Computed values

- RbH2I (Pmmn): SCAN+rVV10 (remark: doubtful: it relaxed to a cell whose proportions differ from the given one's by over 8%) reciprocal of the direction-averaged inverse hole effective mass 1.820 m_0
- AgCl6Cu (R-3): r2SCAN cell volume per atom 22.4 Å^3/atom
- LaOS (Cmce), under biaxial strain of -3.6% in the (010) plane: r2SCAN cell parameter a 12.78 Å, unit-cell parameter b 6.110 Å, c 5.725 Å, D_calc 5.557 g/cm³, mean nearest-neighbour (NN) spacing 2.265 Å, smallest first-neighbour distance of sulfur 2.078 Å; vs experiment: LaOS (Cmce): a = 13.215, b = 5.943, c = 5.938 Å (diffraction, on the paper's own axes)
- CsMg4SbBi2 (P4/mmm): MACE-MPA-0+D3(BJ) (machine-learned potential) (remark: without LO-TO splitting) top zone-centre optical mode 247 cm^-1
- RuNiCu3Al5 (P4mm): BEEF-vdW electronic density of states near the Fermi level (within about 0.2 eV) 0.221 states/eV per atom
- AgSn (P63/mmc): PBEsol+D3(BJ) (remark: doubtful: it includes the strain energy of another functional's geometry) formation enthalpy 0.01 eV atom⁻¹
- HfSSe5Sn2 (P3m1): rev-vdW-DF2 electron effective mass m* 0.39 m_0
- C2N4Sn (Pn-3m): r2SCAN (remark: doubtful) reciprocal of the direction-averaged inverse hole effective mass 1.909 m_0
- La2Zn5Sn3 (P-4m2): SOGGA electronic density of states near the Fermi level (within about 0.2 eV) 0.296 states/eV per atom
- Y3Ru2In (P4/mmm), +2% uniaxial strain along [100], other dimensions held: HSEsol computed energy band gap 0.00 eV
- C2Hf3Mo2N3 (R3m), pressure: 5 GPa: r2SCAN cell volume per atom 11.2 Å^3/atom
- Ag6AsPS6 (R3), pressure: 1 GPa: PBEsol reciprocal of the direction-averaged inverse hole effective mass 0.465 m_0
- Fe7Si (I4/mmm): r2SCAN (remark: doubtful) lowest zone-centre optic mode frequency (negative when imaginary) 170.7 cm^-1
- Ti2SnS3Se3 (P3m1): LDA (remark: doubtful: it includes the strain energy of another functional's geometry) formation enthalpy -1.06 eV atom⁻¹
- La4PtS2Se (Imma), Imma-ordered, unlike-pair fraction 62%: PET-MAD-S 1.6 (machine-learned potential) isotropic shear modulus μ (Hill approximation) 36.17 GPa, VRH Young's modulus 93.30 GPa, highest Γ-point phonon frequency of the simulation cell 229.2 cm^-1, total energy with respect to the P2/m-ordered phase 6.162 meV per atom, Voigt-Reuss-Hill Poisson ratio ν_VRH 0.290, speed of sound (longitudinal, polycrystalline) 4.210 km/s
- C4Ge3Sn (Pm): PET-OMat-S (machine-learned potential) cell volume per atom 14.8 Å^3/atom
- Cr2PdTe6 (P-31m), uniaxial [11-20] strain of +0.5%: rev-vdW-DF2 electronic density of states near the Fermi level (within about 0.2 eV) 0.445 states/eV per atom, spin polarisation near the Fermi level 34.86 %, largest local magnetic moment (spin contribution) 2.689 μB, energy relative to the unstrained structure 0.084 meV per atom, stress along the uniaxial loading direction (positive for tension) 0.231 GPa
- C18H10F6 (P-1), pressure: 4 GPa: HSE06+D3 cell volume per atom 8.6 Å^3/atom; vs experiment: C18H10F6 (P-1) at ambient pressure: volume = 10.45 Å³/atom (183 K, diffraction)
- Al3Ni2 (I4/mmm), uniaxial [100] strain of +1.2%: PBEsol cell volume per atom 12.5 Å^3/atom
- C26H18N4Ni (Cmc21): revPBE0 (remark: doubtful: the k-mesh, or the interpolation on it, may be too coarse) computed energy band gap 2.81 eV
- AsY2 (P4/nmm): PBEsol cell volume per atom 23.8 Å^3/atom
- O4SeTe (Pmmn): rev-vdW-DF2 cell volume per atom 15.5 Å^3/atom; vs experiment: O4SeTe (P1): volume = 15.14 Å³/atom (diffraction)
- Cl7KMn2 (Cmmm): r2SCAN (remark: not the ground state) D_calc 2.463 g/cm³, mean nearest-neighbour (NN) spacing 2.393 Å, cell parameter a 7.704 Å, unit-cell parameter b 17.28 Å, c 4.022 Å, average distance from the Cl site to the atoms in its nearest-neighbour shell 2.308 Å
- Ni5PdSe2Te6 (R3m), under biaxial strain of +1% in the (0001) plane: r2SCAN cell volume per atom 21.4 Å^3/atom